AgAuN4Te2 [P-1], +1.5% uniaxial strain along [010], other dimensions held / rVV10 (remark: without LO-TO splitting) / top optical phonon: 2295 cm⁻¹
tetragonal HfPd2Cu [I4/mmm, No. 139] / r²SCAN / lowest optical phonon at the zone centre (negative if imaginary): 135.1 cm⁻¹
cubic PtAlGe [F-43m, No. 216] / r²SCAN / lattice constant a: 5.927 Å / density: 9.400 g/cm³ / mean distance to the nearest neighbour: 2.567 Å / mean distance from Al to its 4 nearest neighbours: 2.567 Å
rhombohedral In3Al2NAs4 [R3m, No. 160] / r²SCAN / density: 5.043 g/cm³ / mean distance to the nearest neighbour: 2.410 Å / lattice constant a: 4.038 Å / lattice constant c: 49.82 Å / mean distance from the N site to its 4 nearest neighbours: 2.335 Å
rhombohedral InBiTe2 [R3m, No. 160] / LDA (remark: doubtful: it includes the strain energy of another functional's geometry) / energy of formation: -0.1 eV per atom
orthorhombic CdMg3SeTe3 [Amm2, No. 38] / mBEEF / energy of formation: -1.0 eV per atom
tetragonal Ag4TiSe4 [I-42m, No. 121] / LDA (remark: doubtful: it includes the strain energy of another functional's geometry) / energy of formation: -0.3 eV per atom
trigonal SrInO6I [P312, No. 149] / B3LYP / elastic constant C33: 93.05 GPa / elastic constant C44: 35.01 GPa / Poisson's ratio (Hill average): 0.292 / longitudinal speed of sound in a polycrystal: 5.208 km/s / transverse speed of sound in a polycrystal: 2.823 km/s / elastic Debye temperature: 378.3 K
rhombohedral La2YAlO6 [R-3, No. 148] / r²SCAN / shear modulus (Hill average): 57.84 GPa / Young's modulus (Hill average): 154.9 GPa / elastic constant C11: 278.6 GPa / elastic constant C12: 122.8 GPa / elastic constant C13: 96.61 GPa
monoclinic Cr2InGaO6 [Pm, No. 6], lattice parameters set to Mo2InGaO6 values / GGA-PBEsol / net moment: 0.6 μB per atom
SrS [R3m] / vdW-DF-cx / volume: 27 Å³ per atom [experiment: SrS (Fm-3m): volume = 27.27 Å³/atom (diffraction)]
monoclinic BeCd3S2Te2 [Cm, No. 8] / vdW-DF3-opt1 / energy of formation: -0.5 eV per atom